Computed values

PBEsol run on IrPt3Ni4Si8 (space group Pm), +1.6% uniaxial strain along [100], other dimensions held finished: mean NN distance = 2.336 Å, minimum distance from Si to its nearest neighbors = 2.254 Å, distance from Si to its farthest first-shell neighbor = 2.879 Å
PBE+U run on NaMnO2 (space group C2/m), on the lattice of NaNiO2 finished: net magnetization = 1.0 μB/atom
CHGNet 0.3.0+D3(BJ) (machine-learned potential) run on InSe (space group R3m), -0.75% biaxial strain in the (0001) plane (remark: without LO-TO splitting) finished: ω_max(Γ) = 163 cm⁻¹ [lab value: unstrained InSe (γ (3R), R3m): highest zone-centre phonon = 225 cm⁻¹ (single crystal, A1 nonpolar mode, Raman scattering)]
optB88-vdW run on wurtzite CdSe, +3% uniaxial strain along [0001] finished: calculated smallest direct gap = 0.429 eV [lab value: unstrained CdSe (P63mc): band gap = 1.7 eV (bulk)]
HSE06@PBE run on ordered Sn0.25Si0.25Ge0.5 (space group I-42d), -2% biaxial strain in the (001) plane finished: calculated smallest direct gap = 1.115 eV
PBEsol run on Li2MnF6 (space group P-3m1), -2% biaxial strain in the (0001) plane finished: calculated VBM–CBM gap = 2.2 eV
PBE run on CrMoN2 (space group P-3m1), -1.2% biaxial strain in the (0001) plane (remark: doubtful) finished: lattice constant a = 2.763 Å, cell parameter along the c axis = 5.433 Å, ρ = 8.133 g/cc, mean NN distance = 2.064 Å, minimum distance from N to its nearest neighbors = 2.032 Å, distance from N to its farthest first-shell neighbor = 2.161 Å
PET-OMat-S (machine-learned potential) run on Ir5CoAl6 (space group Cmmm), +2% uniaxial strain along [100], other dimensions held finished: elastic strain energy = 5.877 meV atom⁻¹, uniaxial stress (tension positive) = 6.847 GPa
rigid-ion Morse (force field) run on Mg3ZnSn2O8 (space group R-3m) finished: incompressibility = 151 GPa
PET-OMat-S (machine-learned potential) run on SnGeSi (space group Imma) finished: E_form = 0.1 eV per atom
r²SCAN run on SnSi3C2Ge2 (space group Pm) (remark: doubtful: the k-mesh, or the interpolation on it, may be too coarse) finished: electronic DOS in a window of about ±0.2 eV centered on the Fermi energy = 0.209 states/eV per atom
PBE run on open-framework Si (Si24), -2.25% biaxial strain in the (001) plane finished: lattice constant a = 3.771 Å, b lattice parameter = 10.52 Å, cell parameter along the c axis = 12.93 Å, ρ = 2.182 g/cc, mean NN distance = 2.320 Å, minimum distance from Si to its nearest neighbors = 2.312 Å [lab value: Si (Cmcm): a = 3.818, b = 10.692, c = 12.637 Å (powder X-ray diffraction, on the paper's own axes); unstrained Si (Si24, Cmcm): density = 2.163 g/cm³]
rev-vdW-DF2 run on half-Heusler TiNiSn (space group F-43m), +2.25% biaxial strain in the (001) plane finished: calculated VBM–CBM gap = 0.4 eV
PBEsol run on ordered Ge0.125Sn0.875 (space group P-43m) finished: E_form = 0.0 eV per atom
LDA run on ordered TiSe1.5Te0.5 (space group P3m1), +1% biaxial strain in the (0001) plane, other dimensions held finished: DOS at EF = 0.470 states/eV per atom, elastic strain energy = 1.744 meV atom⁻¹, average in-plane stress (tensile positive) = 1.357 GPa
PET-OMat-S (machine-learned potential) run on Cs2LiSbBr6 (space group P4/mmm) finished: E_form = -1.4 eV per atom
MACE-MPA-0 (machine-learned potential) run on CdZn2Te3 (space group Imm2) finished: incompressibility = 42 GPa
PBEsol run on Ta2B (space group I4/mcm) finished: volume = 13 A^3/atom [lab value: volume = 13.56 Å³/atom (diffraction)]
PBEsol run on wurtzite InN (space group P6_3mc), +3% biaxial strain in the (0001) plane finished: lattice constant a = 3.637 Å, cell parameter along the c axis = 5.561 Å, ρ = 6.716 g/cc, mean NN distance = 2.175 Å, minimum distance from In to its nearest neighbors = 2.175 Å, distance from In to its farthest first-shell neighbor = 2.185 Å [lab value: unstrained InN (P63mc): a = 3.545 Å (300 K); unstrained InN (wurtzite, P63mc): density = 6.813 g/cm³ (300 K, X-ray density)]
PBE+D3(BJ) run on ZrTiCl8 (space group P2) (remark: doubtful) finished: hole effective mass (harmonic mean over directions) = 1.989 m₀
PBE run on Y2ScInN4 (space group C2/m), +2% biaxial strain in the (100) plane, other dimensions held finished: lowest Γ-point phonon frequency excluding acoustic modes (imaginary reported as negative) = 90.01 cm⁻¹, mean electronic dielectric constant ε∞ = 9.594, zero-frequency electronic refractive index (directional average) = 3.097
r²SCAN run on ordered RuGe0.25Si0.75 (space group R3) finished: calculated smallest direct gap = 0.355 eV
PBE run on ordered Ge0.5Si0.5O2 (space group Cmmm) finished: E_form = -2.0 eV per atom
HSE03 run on perovskite YGaO3 (space group Pnma) finished: calculated smallest direct gap = 5.487 eV
SevenNet-0 (machine-learned potential) run on zinc-blende Si0.5Ge0.5 (space group F-43m), -0.75% biaxial strain in the (001) plane finished: volume = 22 A^3/atom
WC run on Mg2SSe (space group P-4m2), -1% uniaxial strain along [110] finished: elastic strain energy = 0.211 meV atom⁻¹, uniaxial stress (tension positive) = -0.241 GPa
vdW-DF-C09 run on Sb (space group Cmce), at 2 GPa finished: electronic DOS in a window of about ±0.4 eV centered on the Fermi energy = 0.327 states/eV per atom
PBE run on Pb3ZrTi2O9 (space group P4mm), -1.2% biaxial strain in the (100) plane finished: cell parameter along the c axis = 13.97 Å, ρ = 7.410 g/cc, mean NN distance = 2.032 Å, minimum distance from O to its nearest neighbors = 1.743 Å, distance from O to its farthest first-shell neighbor = 2.079 Å, relative change in the (100) interplanar spacing = 0.899 %
LDA run on BaSrRu2O6 (space group Imm2), +1% biaxial strain in the (001) plane finished: volume = 12 A^3/atom
PBE run on Be2InN2Cl (space group P-6m2) finished: ρ = 4.782 g/cc, mean NN distance = 1.978 Å, lattice constant a = 3.062 Å, cell parameter along the c axis = 8.397 Å, average In-site bond length (6 nearest neighbors) = 2.362 Å
SevenNet-0 (machine-learned potential) run on ordered CdSe0.5S0.5 (space group P-4m2), +1.5% biaxial strain in the (001) plane, other dimensions held finished: elastic strain energy = 3.858 meV atom⁻¹, average in-plane stress (tensile positive) = 1.421 GPa
vdW-DF2 run on Ga2Al2SnO8 (space group C2/m), +2% biaxial strain in the (001) plane, other dimensions held finished: electron band mass = 0.31 m₀